We ran DFT-r2SCAN on orthorhombic CuCrHfS₄ (#74) and found that its elastic constant (C11) is 166 GPa, its elastic constant (C12) is 52.3 GPa, its elastic constant (C13) is 64.4 GPa, its elastic constant (C22) is 152 GPa, its elastic constant (C23) is 71.2 GPa and its elastic constant (C33) is 131 GPa.

We ran DFT-r2SCAN on orthorhombic ScFe₄Ge₆ (#42) and found that its nearest neighbours (Fe–Ge) is 2.27 Å and its nearest neighbours (Sc–Ge) is 2.92 Å.

When tetragonal Y₂IrPdC (#123) is calculated with DFT-r2SCAN, the volume is 18.9 Å³ per atom.

We ran r2SCAN+rVV10 on hexagonal Ga₄Se₃S (#186) and found that its elastic constant (C11) is 108 GPa, its elastic constant (C12) is 28.9 GPa, its elastic constant (C13) is 10.2 GPa, its elastic constant (C33) is 34.4 GPa and its elastic constant (C44) is 9.2 GPa.

When γ-brass Au₅Cd₈ is calculated with DFT-r2SCAN, the nearest neighbours (Au–Au) is 2.83 Å and the nearest neighbours (Au–Cd) is 2.85 Å.

When triclinic Li(H₂SO₄)₃(HSO₄) (#1) is calculated with r2SCAN+rVV10, the electrons per atom (filled shells, H 1s) is 0.4, the band centre from the valence band top (filled shells, H 1s) is -8.33 eV, the electrons per atom (filled shells, S 3p) is 1.3, the band centre from the valence band top (filled shells, S 3p) is -6.44 eV, the electrons per atom (filled shells, O 2p) is 4.9 and the band centre from the valence band top (filled shells, O 2p) is -3.07 eV.

We ran r2SCAN+rVV10 on chalcanthite (CuSO₄·5H₂O) and found that its elastic constant (C24) is 2.8 GPa, its elastic constant (C25) is -5.5 GPa, its elastic constant (C26) is 2.2 GPa, its elastic constant (C34) is -0.5 GPa, its elastic constant (C35) is -2.8 GPa and its elastic constant (C36) is -0.2 GPa.

We ran DFT-r2SCAN on monoclinic ZnP₃O₉ (#9) and found that its plasma frequency is 0.59 eV, its rms Fermi velocity is 0.80 ×10⁵ m/s, its resistivity times mean free path is 127 ×10⁻¹⁶ Ω m², its lowest plasma frequency is 0.40 eV, its highest plasma frequency is 0.82 eV and its resistivity times mean free path along best axis is 75.9 ×10⁻¹⁶ Ω m².

When Y2Pd5Au5 (C2/m) is calculated with DFT-r2SCAN, the elastic constant (C11) is 170 GPa, the elastic constant (C12) is 129 GPa, the elastic constant (C13) is 118 GPa, the elastic constant (C22) is 178 GPa, the elastic constant (C23) is 116 GPa and the elastic constant (C33) is 178 GPa.

We ran DFT-r2SCAN on triclinic Ag₃AuSe₃ (#2) and found that its mean Bader basin volume (Ag) is 19.3 Å³, its mean Bader basin volume (Au) is 24.7 Å³ and its mean Bader basin volume (Se) is 25.5 Å³.

We ran DFT-r2SCAN on orthorhombic TiCu₃Au₄ (#51) and found that its interband ε2 (0.5 eV) is 80, its interband ε2 (0.75 eV) is 62, its interband ε2 (1 eV) is 43, its interband ε2 (1.25 eV) is 35, its interband ε2 (1.5 eV) is 26 and its interband ε2 (2 eV) is 25.

We ran r2SCAN+rVV10 on cubic Fr₂LiYBr₆ (#225) and found that its distance to the next valence band is 0.00 eV.

When rhombohedral YPd₄Zn₂Al (#166) is calculated with DFT-r2SCAN, the field gradient Vzz (Al) is -1.36 ×10²¹ V/m², the field gradient's asymmetry (Al) is 0.00, the quadrupole coupling size (Al) is 4.84 MHz and the highest NQR line (Al) is 1.45 MHz.

We ran r2SCAN+U on orthorhombic ZnMnO₃ (#62) and found that its energy above hull is 95 meV/atom and its density is 6.07 g/cm³.

We ran DFT-r2SCAN on tetragonal Sc₂MgPt₃ (#123) and found that its nearest neighbours (Mg–Pt) is 2.79 Å and its nearest neighbours (Sc–Pt) is 2.79 Å.

When cubic NaEuIrH₆ (#216) is calculated with DFT-r2SCAN, the highest NQR line (H) is 0.062 MHz.

We ran r2SCAN+U on triclinic vanadium(IV) oxide (VO₂) (#1) and found that its gap slope with pressure is -22.5 meV/GPa, its computed gap slope with log volume is 3.41 eV, its computed least direct gap slope with log volume is 2.73 eV, its log moment slope with log volume is 0.26 and its hydrostatic bulk modulus is 152 GPa. In experiments on VO2 (monoclinic M1, P21/c), the bulk modulus is 194 GPa (single crystal, 300 K, single-crystal XRD equation of state).

We ran DFT-r2SCAN on orthorhombic Zr₄Fe₃Rh (#47) and found that its resistivity times mean free path along worst axis is 13.5 ×10⁻¹⁶ Ω m² and its spin polarisation of current is 44 %.

When UOICl (R3m) is calculated with r2SCAN+rVV10 shifted to the HSE06 gap, the refractive index at long wavelengths is 2.30, the electronic permittivity is 5.27, the refractive index at 589 nm is 2.69, the birefringence at long wavelengths is 0.209, the birefringence at 589 nm is 0.492 and the onset of direct absorption at 1 per μm is 2.01 eV.

When orthorhombic Mg₄PdPt₅ (#47) is calculated with DFT-r2SCAN, the absorption of a small sphere in water (400 to 700 nm) is 19 μm²/μm³ and the absorption of a small sphere in water (700 to 1350 nm) is 4.9 μm²/μm³.

When tetragonal ScGeSbO₆ (#102) is calculated with r2SCAN+SOC, the r2SCAN gap with the coupling is 2.69 eV.

We ran DFT-r2SCAN on tetragonal MgAg₁₄Sn (#123) and found that its nearest neighbours (Ag–Ag) is 2.89 Å, its nearest neighbours (Ag–Sn) is 2.92 Å and its nearest neighbours (Mg–Ag) is 2.92 Å.

When cubic ScPdCuZn (#216) is calculated with DFT-r2SCAN, the bulk modulus is 123 GPa.

We ran DFT-r2SCAN on monoclinic Sc₂PtAu₆ (#12) and found that its field gradient Vzz (Sc) is 0.87 ×10²¹ V/m², its field gradient's asymmetry (Sc) is 0.47, its quadrupole coupling size (Sc) is 4.64 MHz and its highest NQR line (Sc) is 0.971 MHz.